First-principles data

- (NF$_3$)(CF$_4$) [R3m]: r2SCAN+rVV10, harmonic (remark: relaxed again to a c axis 13% shorter than its try's) lowest optical phonon at Γ (negative if imaginary) by r2SCAN 36 cm⁻¹, highest phonon at Γ without the LO shift by r2SCAN 1237 cm⁻¹, lowest phonon among the waves that double the cell (negative if imaginary) by r2SCAN 18 cm⁻¹, most imaginary phonon (negative, or 0 if there is none) by r2SCAN 0 cm⁻¹, top of the phonon spectrum by r2SCAN 1295 cm⁻¹, mean phonon frequency by r2SCAN 460 cm⁻¹
- magnesium telluride [P6$_3$/mmc], element: Te: r2SCAN+rVV10, harmonic lowest optical phonon at Γ (negative if imaginary) by r2SCAN 47 cm⁻¹, highest phonon at Γ without the LO shift by r2SCAN 299 cm⁻¹, lowest phonon among the waves that double the cell (negative if imaginary) by r2SCAN 28 cm⁻¹, most imaginary phonon (negative, or 0 if there is none) by r2SCAN 0 cm⁻¹, top of the phonon spectrum by r2SCAN 299 cm⁻¹, mean phonon frequency by r2SCAN 137 cm⁻¹
- LiTl$_2$FeF$_6$ [Fm-3m], element: Li: harmonic phonons (r2SCAN, with PBEsol+U's Born charges) lowest optical phonon at Γ (negative if imaginary) by r2SCAN 60 cm⁻¹, highest phonon at Γ without the LO shift by r2SCAN 485 cm⁻¹, lowest phonon among the waves that double the cell (negative if imaginary) by r2SCAN 36 cm⁻¹, most imaginary phonon (negative, or 0 if there is none) by r2SCAN 0 cm⁻¹, top of the phonon spectrum by r2SCAN 485 cm⁻¹, mean phonon frequency by r2SCAN 203 cm⁻¹
- Lu$_3$HfN$_4$ [Pm-3m]: r2SCAN, harmonic lowest optical phonon at Γ (negative if imaginary) by r2SCAN 135 cm⁻¹, highest phonon at Γ without the LO shift by r2SCAN 524 cm⁻¹, lowest phonon among the waves that double the cell (negative if imaginary) by r2SCAN 102 cm⁻¹, most imaginary phonon (negative, or 0 if there is none) by r2SCAN 0 cm⁻¹, top of the phonon spectrum by r2SCAN 616 cm⁻¹, mean phonon frequency by r2SCAN 307 cm⁻¹
- PrPa$_2$Ni$_3$ [Cmcm]: r2SCAN, harmonic lowest optical phonon at Γ (negative if imaginary) by r2SCAN 47 cm⁻¹, highest phonon at Γ without the LO shift by r2SCAN 202 cm⁻¹, lowest phonon among the waves that double the cell (negative if imaginary) by r2SCAN -51 cm⁻¹, most imaginary phonon (negative, or 0 if there is none) by r2SCAN -51 cm⁻¹, top of the phonon spectrum by r2SCAN 203 cm⁻¹
- AgBeCdInPo4 [I-4]: r2SCAN, harmonic lowest optical phonon at Γ (negative if imaginary) by r2SCAN 29 cm⁻¹, highest phonon at Γ without the LO shift by r2SCAN 400 cm⁻¹, lowest phonon among the waves that double the cell (negative if imaginary) by r2SCAN 21 cm⁻¹, most imaginary phonon (negative, or 0 if there is none) by r2SCAN 0 cm⁻¹, highest phonon by r2SCAN 407 cm⁻¹, mean phonon frequency by r2SCAN 118 cm⁻¹
- Tl$_2$NiAs$_4$Se$_8$ [P-1]: r2SCAN+rVV10, harmonic lowest optical phonon at Γ (negative if imaginary) by r2SCAN 27 cm⁻¹, highest phonon at Γ without the LO shift by r2SCAN 292 cm⁻¹, lowest phonon among the waves that double the cell (negative if imaginary) by r2SCAN 5 cm⁻¹, most imaginary phonon (negative, or 0 if there is none) by r2SCAN 0 cm⁻¹, top of the phonon spectrum by r2SCAN 295 cm⁻¹, mean phonon frequency by r2SCAN 131 cm⁻¹
- Ca$_3$Co$_2$O$_6$ [R-3c]: r2SCAN, harmonic lowest optical phonon at Γ (negative if imaginary) by r2SCAN 78 cm⁻¹, highest phonon at Γ without the LO shift by r2SCAN 657 cm⁻¹, lowest phonon among the waves that double the cell (negative if imaginary) by r2SCAN 29 cm⁻¹, most imaginary phonon (negative, or 0 if there is none) by r2SCAN 0 cm⁻¹, top of the phonon spectrum by r2SCAN 657 cm⁻¹, mean phonon frequency by r2SCAN 332 cm⁻¹
- CdGa2SiP4 [I-42m]: r2SCAN, harmonic lowest optical phonon at Γ (negative if imaginary) by r2SCAN 85 cm⁻¹, highest phonon at Γ without the LO shift by r2SCAN 481 cm⁻¹, lowest phonon among the waves that double the cell (negative if imaginary) by r2SCAN 68 cm⁻¹, most imaginary phonon (negative, or 0 if there is none) by r2SCAN 0 cm⁻¹, top of the phonon spectrum by r2SCAN 498 cm⁻¹, mean phonon frequency by r2SCAN 257 cm⁻¹
- CsBaP [Pnma], element: Ba: r2SCAN, harmonic lowest optical phonon at Γ (negative if imaginary) by r2SCAN 39 cm⁻¹, highest phonon at Γ without the LO shift by r2SCAN 222 cm⁻¹, lowest phonon among the waves that double the cell (negative if imaginary) by r2SCAN 26 cm⁻¹, most imaginary phonon (negative, or 0 if there is none) by r2SCAN 0 cm⁻¹, top of the phonon spectrum by r2SCAN 231 cm⁻¹, mean phonon frequency by r2SCAN 98 cm⁻¹
- BaPbSi$_2$O$_6$ [Cmcm]: r2SCAN, harmonic lowest optical phonon at Γ (negative if imaginary) by r2SCAN 51 cm⁻¹, highest phonon at Γ without the LO shift by r2SCAN 1116 cm⁻¹, lowest phonon among the waves that double the cell (negative if imaginary) by r2SCAN 17 cm⁻¹, most imaginary phonon (negative, or 0 if there is none) by r2SCAN 0 cm⁻¹, top of the phonon spectrum by r2SCAN 1160 cm⁻¹, mean phonon frequency by r2SCAN 418 cm⁻¹
- 1T-tantalum diselenide [P-3m1]: r2SCAN+rVV10, harmonic lowest optical phonon at Γ (negative if imaginary) by r2SCAN 153 cm⁻¹, highest phonon at Γ without the LO shift by r2SCAN 268 cm⁻¹, lowest phonon among the waves that double the cell (negative if imaginary) by r2SCAN 22 cm⁻¹, frequency of the most imaginary phonon by r2SCAN with dispersion forces (negative, or 0 if there is none) -66 cm⁻¹, top of the phonon spectrum by r2SCAN 273 cm⁻¹
- ZnSnO$_2$F$_2$ [Pmma], element: Sn: r2SCAN, harmonic lowest optical phonon at Γ (negative if imaginary) by r2SCAN 49 cm⁻¹, highest phonon at Γ without the LO shift by r2SCAN 770 cm⁻¹, lowest phonon among the waves that double the cell (negative if imaginary) by r2SCAN 22 cm⁻¹, most imaginary phonon (negative, or 0 if there is none) by r2SCAN 0 cm⁻¹, top of the phonon spectrum by r2SCAN 770 cm⁻¹, mean phonon frequency by r2SCAN 319 cm⁻¹
- Ta4WSi3 [I4/mcm]: r2SCAN, harmonic lowest optical phonon at Γ (negative if imaginary) by r2SCAN 52 cm⁻¹, highest phonon at Γ without the LO shift by r2SCAN 488 cm⁻¹, lowest phonon among the waves that double the cell (negative if imaginary) by r2SCAN 55 cm⁻¹, most imaginary phonon (negative, or 0 if there is none) by r2SCAN 0 cm⁻¹, top of the phonon spectrum by r2SCAN 488 cm⁻¹, mean phonon frequency by r2SCAN 226 cm⁻¹
- Cs$_2$Se$_6$O$_{12}$(SeO$_4$) [P3], element: O: r2SCAN, harmonic lowest optical phonon at Γ (negative if imaginary) by r2SCAN 27 cm⁻¹, highest phonon at Γ without the LO shift by r2SCAN 980 cm⁻¹, lowest phonon among the waves that double the cell (negative if imaginary) by r2SCAN 11 cm⁻¹, top of the phonon spectrum by r2SCAN 981 cm⁻¹
- Cu3SeS2 [Imm2]: r2SCAN, harmonic lowest optical phonon at Γ (negative if imaginary) by r2SCAN 71 cm⁻¹, highest phonon at Γ without the LO shift by r2SCAN 317 cm⁻¹, lowest phonon among the waves that double the cell (negative if imaginary) by r2SCAN 39 cm⁻¹, most imaginary phonon (negative, or 0 if there is none) by r2SCAN 0 cm⁻¹, top of the phonon spectrum by r2SCAN 321 cm⁻¹, mean phonon frequency by r2SCAN 184 cm⁻¹
- Ti$_4$Ag$_9$C$_3$ [R-3m]: r2SCAN, harmonic lowest optical phonon at Γ (negative if imaginary) by r2SCAN 23 cm⁻¹, highest phonon at Γ without the LO shift by r2SCAN 708 cm⁻¹, lowest phonon among the waves that double the cell (negative if imaginary) by r2SCAN 12 cm⁻¹, most imaginary phonon (negative, or 0 if there is none) by r2SCAN 0 cm⁻¹, top of the phonon spectrum by r2SCAN 743 cm⁻¹, mean phonon frequency by r2SCAN 244 cm⁻¹
- MgAl$_3$ON$_3$ [Pmn2$_1$]: r2SCAN, harmonic lowest optical phonon at Γ (negative if imaginary) by r2SCAN 204 cm⁻¹, highest phonon at Γ without the LO shift by r2SCAN 815 cm⁻¹, lowest frequency by r2SCAN among the waves that double the primitive cell (negative if imaginary) 129 cm⁻¹, most imaginary phonon (negative, or 0 if there is none) by r2SCAN 0 cm⁻¹, top of the phonon spectrum by r2SCAN 935 cm⁻¹, mean phonon frequency by r2SCAN 494 cm⁻¹
- La$_2$CuSbSe$_4$S [Pnma]: r2SCAN+rVV10, harmonic lowest optical phonon at Γ (negative if imaginary) by r2SCAN 20 cm⁻¹, highest phonon at Γ without the LO shift by r2SCAN 319 cm⁻¹, lowest phonon among the waves that double the cell (negative if imaginary) by r2SCAN 19 cm⁻¹, most imaginary phonon (negative, or 0 if there is none) by r2SCAN 0 cm⁻¹, top of the phonon spectrum by r2SCAN 320 cm⁻¹, mean phonon frequency by r2SCAN 125 cm⁻¹
- BeSiS$_3$ [P4$_2$/mnm]: r2SCAN, harmonic lowest optical phonon at Γ (negative if imaginary) by r2SCAN 70 cm⁻¹, highest phonon at Γ without the LO shift by r2SCAN 618 cm⁻¹, lowest phonon among the waves that double the cell (negative if imaginary) by r2SCAN 37 cm⁻¹, most imaginary phonon (negative, or 0 if there is none) by r2SCAN 0 cm⁻¹, top of the phonon spectrum by r2SCAN 627 cm⁻¹, mean phonon frequency by r2SCAN 340 cm⁻¹
- SiO2 [I-42d]: r2SCAN, harmonic lowest optical phonon at Γ (negative if imaginary) by r2SCAN 143 cm⁻¹, highest phonon at Γ without the LO shift by r2SCAN 1130 cm⁻¹, lowest phonon among the waves that double the cell (negative if imaginary) by r2SCAN 37 cm⁻¹, most imaginary phonon (negative, or 0 if there is none) by r2SCAN 0 cm⁻¹, top of the phonon spectrum by r2SCAN 1236 cm⁻¹, mean phonon frequency by r2SCAN 568 cm⁻¹ [measured: SiO2 (rutile (stishovite), P42/mnm): highest zone-centre phonon 967 cm⁻¹ (Raman scattering)]
- Pd$_2$B [Pbcn]: r2SCAN, harmonic lowest optical phonon at Γ (negative if imaginary) by r2SCAN 68 cm⁻¹, highest phonon at Γ without the LO shift by r2SCAN 642 cm⁻¹, lowest phonon among the waves that double the cell (negative if imaginary) by r2SCAN 54 cm⁻¹, most imaginary phonon (negative, or 0 if there is none) by r2SCAN 0 cm⁻¹, top of the phonon spectrum by r2SCAN 642 cm⁻¹, mean phonon frequency by r2SCAN 259 cm⁻¹
- HfGaSb [Fdd2], element: Sb: r2SCAN+rVV10, harmonic lowest optical phonon at Γ (negative if imaginary) by r2SCAN 76 cm⁻¹, highest phonon at Γ without the LO shift by r2SCAN 216 cm⁻¹, lowest phonon among the waves that double the cell (negative if imaginary) by r2SCAN 58 cm⁻¹, most imaginary phonon (negative, or 0 if there is none) by r2SCAN 0 cm⁻¹, top of the phonon spectrum by r2SCAN 216 cm⁻¹, mean phonon frequency by r2SCAN 131 cm⁻¹
- Sc$_2$Hf$_3$GaSb$_3$ [P6$_3$/mcm], element: Sb: r2SCAN+rVV10, harmonic lowest optical phonon at Γ (negative if imaginary) by r2SCAN 49 cm⁻¹, highest phonon at Γ without the LO shift by r2SCAN 309 cm⁻¹, lowest phonon among the waves that double the cell (negative if imaginary) by r2SCAN 40 cm⁻¹, most imaginary phonon (negative, or 0 if there is none) by r2SCAN 0 cm⁻¹, top of the phonon spectrum by r2SCAN 309 cm⁻¹, mean phonon frequency by r2SCAN 151 cm⁻¹
- Cu$_5$Sn [F-43m]: r2SCAN, harmonic lowest optical phonon at Γ (negative if imaginary) by r2SCAN 47 cm⁻¹, highest phonon at Γ without the LO shift by r2SCAN 349 cm⁻¹, lowest phonon among the waves that double the cell (negative if imaginary) by r2SCAN 42 cm⁻¹, most imaginary phonon (negative, or 0 if there is none) by r2SCAN 0 cm⁻¹, top of the phonon spectrum by r2SCAN 349 cm⁻¹, mean phonon frequency by r2SCAN 138 cm⁻¹
- BaRu$_2$H$_6$ [Fd-3m], element: Ba: r2SCAN, harmonic lowest optical phonon at Γ (negative if imaginary) by r2SCAN 27 cm⁻¹, highest phonon at Γ without the LO shift by r2SCAN 1874 cm⁻¹, lowest phonon among the waves that double the cell (negative if imaginary) by r2SCAN -186 cm⁻¹, most imaginary phonon (negative, or 0 if there is none) by r2SCAN -186 cm⁻¹, top of the phonon spectrum by r2SCAN 1875 cm⁻¹
- potassium zirconate [Cmc2$_1$]: r2SCAN+rVV10, harmonic lowest optical phonon at Γ (negative if imaginary) by r2SCAN 88 cm⁻¹, highest phonon at Γ without the LO shift by r2SCAN 734 cm⁻¹, lowest phonon among the waves that double the cell (negative if imaginary) by r2SCAN 55 cm⁻¹, most imaginary phonon (negative, or 0 if there is none) by r2SCAN 0 cm⁻¹, top of the phonon spectrum by r2SCAN 765 cm⁻¹, mean phonon frequency by r2SCAN 275 cm⁻¹
- Ca$_3$ReN$_3$ [Cmcm]: r2SCAN, harmonic lowest optical phonon at Γ (negative if imaginary) by r2SCAN 99 cm⁻¹, highest phonon at Γ without the LO shift by r2SCAN 828 cm⁻¹, lowest phonon among the waves that double the cell (negative if imaginary) by r2SCAN 73 cm⁻¹, most imaginary phonon (negative, or 0 if there is none) by r2SCAN 0 cm⁻¹, top of the phonon spectrum by r2SCAN 828 cm⁻¹, mean phonon frequency by r2SCAN 298 cm⁻¹
- CuAu-type In$_{0.5}$Ga$_{0.5}$As: r2SCAN+rVV10, harmonic lowest optical phonon at Γ (negative if imaginary) by r2SCAN 63 cm⁻¹, highest phonon at Γ without the LO shift by r2SCAN 247 cm⁻¹, lowest phonon among the waves that double the cell (negative if imaginary) by r2SCAN 45 cm⁻¹, most imaginary phonon (negative, or 0 if there is none) by r2SCAN 0 cm⁻¹, top of the phonon spectrum by r2SCAN 265 cm⁻¹, mean phonon frequency by r2SCAN 163 cm⁻¹
- Na$_3$MgP [P4/nmm]: r2SCAN, harmonic lowest optical phonon at Γ (negative if imaginary) by r2SCAN 50 cm⁻¹, highest phonon at Γ without the LO shift by r2SCAN 361 cm⁻¹, lowest phonon among the waves that double the cell (negative if imaginary) by r2SCAN 19 cm⁻¹, most imaginary phonon (negative, or 0 if there is none) by r2SCAN 0 cm⁻¹, top of the phonon spectrum by r2SCAN 368 cm⁻¹, mean phonon frequency by r2SCAN 156 cm⁻¹
- Ti2MoC3 [Immm]: r2SCAN, harmonic lowest optical phonon at Γ (negative if imaginary) by r2SCAN 175 cm⁻¹, highest phonon at Γ without the LO shift by r2SCAN 670 cm⁻¹, lowest phonon among the waves that double the cell (negative if imaginary) by r2SCAN -87 cm⁻¹, most imaginary phonon (negative, or 0 if there is none) by r2SCAN -94 cm⁻¹, top of the phonon spectrum by r2SCAN 721 cm⁻¹
- ScHfAs$_2$ [P4/mmm]: r2SCAN, harmonic lowest optical phonon at Γ (negative if imaginary) by r2SCAN 94 cm⁻¹, highest phonon at Γ without the LO shift by r2SCAN 272 cm⁻¹, lowest phonon among the waves that double the cell (negative if imaginary) by r2SCAN 55 cm⁻¹, most imaginary phonon (negative, or 0 if there is none) by r2SCAN 0 cm⁻¹, top of the phonon spectrum by r2SCAN 272 cm⁻¹, mean phonon frequency by r2SCAN 168 cm⁻¹